## CuNiCl4 (Cmmm, #65)
GGA-PBEsol results
ρ: 3.905 g/cm^3
⟨dNN⟩: 2.314 Å
lattice constant a: 7.764 Å
c: 3.455 Å
mean distance between the nickel site and the 6 closest atoms: 2.324 Å

## YBa2Cu3O7 (Pmmm, #47)
revTPSS results
computed band-gap energy: 0.00 eV

## HfTaNbC3 (P-3m1, #164), P-3m1 configuration, 33% heteroatomic pairs
PET-OMat-S (machine-learned potential) results
ΔEf: -0.75 eV atom⁻¹

## Li6CS (P-6m2)
GGA-PBEsol results
DOS near EF (about ±0.2 eV): 0.109 states/eV per atom

## CaTi2GeO6 (Fm-3m, #225)
SevenNet-l3i5 (machine-learned potential) results
lowest q = 0 optical phonon frequency ν_opt (minus sign if imaginary): -240.4 cm-1

## PbSe, sheet, +2% biaxial strain in its plane
LDA results
remark: without LO-TO splitting
highest-frequency Γ mode without LO–TO splitting: 183 cm-1

## Tl2LiFeF6 (P-3m1, #164)
GGA-PBEsol results
computed band-gap energy: 1.47 eV

## VNbO4 (Pc, #7), (001) biaxial strain, ε = -1.6%
GGA-PBEsol results
d_max from Nb to its first coordination shell: 2.053 Å
strain perpendicular to the (001) plane: 1.522 %

## RuFe (Cmmm)
SevenNet-l3i5 (machine-learned potential) results
mean atomic volume: 12.3 Å³/atom

## Li2PdP2O7 (Imma, #74), +1.5% [100] uniaxial strain
PET-OMAD-S (machine-learned potential) results
mean atomic volume: 12.6 Å³/atom
experimental value: unstrained Li2PdP2O7 (Imma): volume = 11.42 Å³/atom (diffraction)

## MgGe2SnO5 (P3m1)
r2SCAN+rVV10 results
mean atomic volume: 14.8 Å³/atom

## BaFe2PAs (I4mm, #107), (110) biaxial strain, ε = +3%
GGA-PBEsol results
lattice constant a: 3.861 Å
c: 12.63 Å
ρ: 6.266 g/cm^3
⟨dNN⟩: 2.441 Å
minimum first-shell distance around Ba: 3.325 Å
d_max from Ba to its first coordination shell: 4.332 Å

## In7AlP6As2 (Pm)
SCAN results
computed band-gap energy: 1.12 eV

## Si3Ge2Sn (Imm2, #44), (001) biaxial strain, ε = -0.5%
HSE06@PBE results
computed Eg^dir: 0.806 eV

## CdHgZnSe3 (Imm2, #44)
SevenNet-l3i5 (machine-learned potential) results
lowest q = 0 optical phonon frequency ν_opt (minus sign if imaginary): 29.36 cm-1

## FePdB2 (Pmc21, #26), in the FeCoB2 lattice
r²SCAN results
remark: doubtful
DOS near EF (about ±0.2 eV): 0.124 states/eV per atom

## AgCl (F-43m)
GW (G₀W₀@PBEsol) results
computed Eg^dir: 2.586 eV
experimental value: AgCl (Fm-3m): smallest direct gap = 5.15 eV (single crystal, direct transition at zone centre)

## aragonite-type lanthanum borate, under 1.5 GPa
GGA-PBEsol results
d_max from B to its first coordination shell: 1.377 Å
ΔV/V: -1.348 %

## ordered In0.25Sc0.25Al0.5N (P-42m, #111), in the InGaAl2N4 lattice
GGA-PBE results
low-frequency dielectric constant: 10.2

## Pb3Zr2O7 (I4/mmm)
mBJ results
computed Eg^dir: 3.105 eV

## h-boron nitride (P63/mmc, #194)
GFN1-xTB (tight binding) results
mean atomic volume: 9.2 Å³/atom
experimental value: volume = 9.04 Å³/atom (diffraction)

## Zr3Si3P8 (P-6), at 15 GPa
GGA-PBEsol results
DOS near EF (about ±0.4 eV): 0.441 states/eV per atom

## ordered Ga0.5Al0.5As0.5Sb0.5 (R3m, #160)
GGA-PBE results
remark: doubtful: the gap is so narrow that the bands may be inverted
hole effective mass mh* harmonically averaged over directions: 0.086 m_0

## Rb2NiTe2 (Immm, #71), +1% [010] uniaxial strain
MACE-MPA-0 (machine-learned potential) results
lowest q = 0 optical phonon frequency ν_opt (minus sign if imaginary): 43.31 cm-1

## NbWMo2Se8 (P-6m2, #187), -0.75% [1-100] uniaxial strain
GFN1-xTB (tight binding) results
remark: doubtful: it relaxed to a cell whose proportions differ from the given one's by over 8%
mean atomic volume: 18.9 Å³/atom

## CaZnO2 (R-3m, #166)
MACE-MPA-0 (machine-learned potential) results
ΔEf: -2.23 eV atom⁻¹

## TaSi4C5 (P3m1, #156)
r²SCAN results
remark: doubtful: it includes the strain energy of another functional's geometry
ΔEf: -0.20 eV atom⁻¹

## In5Ga3Te3Se5 (Cm), -3% uniaxial strain along [010]
LDA results
hole effective mass mh* harmonically averaged over directions: 0.105 m_0
strain energy per atom: 5.441 meV/atom
stress along the uniaxial loading direction (positive for tension): -2.083 GPa

## W3ReS2Se6 (Pm, #6), (001) biaxial strain, ε = +1.5%
GFN1-xTB (tight binding) results
DOS near EF (about ±0.4 eV): 0.231 states/eV per atom
strain energy per atom: 4.635 meV/atom
⟨σ∥⟩ (tension positive): 2.355 GPa

## cubic perovskite barium ruthenate, -1% [111] uniaxial strain
GGA-PBEsol results
remark: doubtful
net magnetic moment μ: 0.22 μ_B/atom
experimental value: unstrained BaRuO3 (3C cubic perovskite, Pm-3m): saturation moment per atom = 0.16 μB

## GaAlN2 (Cm)
GLLB-SC results
hole effective mass mh* harmonically averaged over directions: 0.660 m_0

## ordered Ga0.6Al0.4Sb (R3m, #160), +1.5% [1-100] uniaxial strain
GGA-PBEsol results
strain energy per atom: 1.498 meV/atom
stress along the uniaxial loading direction (positive for tension): 1.172 GPa